formula & symmetry & case & theory & remark & result & experimental value \\
\hline
Be2ZnF6 & C222 & - & GGA-PBEsol & - & calculated direct gap E$_g$,dir 6.043 eV & - \\
CrNbC2 & R-3m & - & GGA-PBE & - & unit-cell parameter a 3.102 Å; unit-cell parameter c 14.47 Å; density ρ 6.979 g/cc; mean NN distance 2.135 Å & - \\
B$_2$NP & P$\bar{6}$m2, No. 187 & under an applied pressure of 6 GPa & PBE+D3(BJ) & - & mean atomic volume 10.7 Å³/atom & - \\
PtSSe & Cm, No. 8 & - & rVV10 & - & density ρ 8.274 g/cc; mean NN distance 2.481 Å; unit-cell parameter a 10.25 Å; lattice parameter b 7.448 Å; unit-cell parameter c 6.441 Å; cell angle beta (conventional cell) 90.11 degrees & - \\
delta-tantalum mononitride & - & - & LDA & - & mean atomic volume 10.3 Å³/atom & TaN (P6/mmm): volume = 11.28 Å³/atom (diffraction) \\
RuCo$_3$PtSi$_{10}$ & Imm2, No. 44 & - & GGA-PBEsol & - & mean atomic volume 13.6 Å³/atom & - \\
T-phase BFO & - & - & PW91 & not the ground state & DOS near E$_F$ (about ±0.2 eV) 0.170 states/eV per atom; spin polarisation in the vicinity of the Fermi level -15.58 %; maximum atom-resolved spin moment 3.890 Bohr magnetons & BiFeO3 (rhombohedrally distorted perovskite, R3c): ordered moment = 4.11 μB (single crystal, for Fe) \\
V$_5$CN$_4$ & I4/m, No. 87 & - & PET-OMat-S (machine-learned potential) & - & incompressibility 296 GPa & - \\
Cu$_4$ICl$_3$ & P$\bar{4}$3m, No. 215 & biaxially strained by -2% in the (111) plane & GFN1-xTB (tight binding) & - & harmonic mean of the directional hole effective masses 1.851 mₑ; strain energy per atom 4.602 meV/atom; half-trace of the in-plane stress tensor (compression negative) -1.601 GPa & - \\
In2GaSeS3 & P3m1 & +1.5% uniaxial strain along [11-20] & LDA & - & calculated energy band gap 0.00 eV & - \\
CdSnO2 & P4mm & at 3 GPa & PBE+D3(BJ) & - & density ρ 6.962 g/cc; change in cell volume -8.151 % & - \\
MnFe2Co & Pmmm & - & PET-OMat-S (machine-learned potential) & - & mean atomic volume 11.2 Å³/atom & - \\
ZrSn$_3$S$_8$ & C2/m, No. 12 & uniaxial strain ε = -0.5% along [010] & PBE+D3(BJ) & - & unit-cell parameter a 23.93 Å; lattice parameter b 3.637 Å; unit-cell parameter c 6.377 Å; density ρ 4.352 g/cc; mean NN distance 2.565 Å; shortest S–X distance (X in the first shell) 2.553 Å & - \\
β-gallium(III) oxide & - & - & r²SCAN & doubtful: it includes the strain energy of another functional's geometry & ΔE$_f$ -2.09 eV/atom & formation enthalpy = -1089 kJ/mol (298.15 K) \\
LiYZn$_6$P$_5$ & I4mm, No. 107 & under an applied pressure of 0.5 GPa & PBE+D3(BJ) & - & DOS near E$_F$ (about ±0.4 eV) 0.238 states/eV per atom & - \\
Ge$_3$Si$_5$ & Cmm2, No. 35 & - & GW (G0W0@PBE) & - & calculated direct gap E$_g$,dir 0.814 eV & - \\
triiron aluminide (Fe$_3$Al) & Pm$\bar{3}$m, No. 221 & under an applied pressure of 12 GPa & GGA-PBE & - & net magnetization 1.67 μB/atom & Fe3Al (Fm-3m) at ambient pressure: saturation moment per atom = 1.3 μB \\
SrPbTi$_2$O$_6$ & P4/mmm, No. 123 & +1.5% equibiaxial strain in (001), other strain components zero & revTPSS & - & strain energy per atom 6.260 meV/atom; half-trace of the in-plane stress tensor (compression negative) 6.013 GPa & - \\
SrBaTi$_2$O$_6$ & Fm$\bar{3}$m, No. 225 & - & HSE06 & - & calculated direct gap E$_g$,dir 3.266 eV & SrBaTi2O6 (alloy, Pm-3m): smallest direct gap = 3.96 eV (film, optical transmittance) \\
In2Al5As7 & I-4m2 & +1.5% biaxial strain in the (110) plane & GGA-PBEsol & - & harmonic mean of the directional hole effective masses 0.158 mₑ; strain energy per atom 3.164 meV/atom; half-trace of the in-plane stress tensor (compression negative) 1.380 GPa & - \\
A15 Mo3Os & Pm-3n & -2.4% biaxial strain in the (001) plane & GGA-PBEsol & - & DOS near E$_F$ (about ±0.2 eV) 0.965 states/eV per atom; strain energy per atom 34.81 meV/atom; half-trace of the in-plane stress tensor (compression negative) -15.86 GPa & - \\
GaAlO$_3$ & R3, No. 146 & biaxially strained by +2.25% in the (0001) plane & HSE06@PBE & - & calculated direct gap E$_g$,dir 4.776 eV & GaAlO3 (alloy, R-3c): band gap = 6.45 eV (film, XPS energy-loss onset) \\
AlGaAs$_2$ & Cm, No. 8 & - & GGA-PBEsol & - & ΔE$_f$ -0.36 eV/atom & - \\
rutile hafnia & - & - & r²SCAN & - & mean atomic volume 12.4 Å³/atom & HfO2 (P21/c): volume = 11.53 Å³/atom (diffraction) \\